Calculated properties

crystal & symmetry & experimental value & theory & volume [Å³ per atom] \\
\hline
graphite (carbon) & P6$_3$/mmc, #194 & volume 8.82 Å³/atom (diffraction) & r2SCAN+rVV10 & 8.7 \\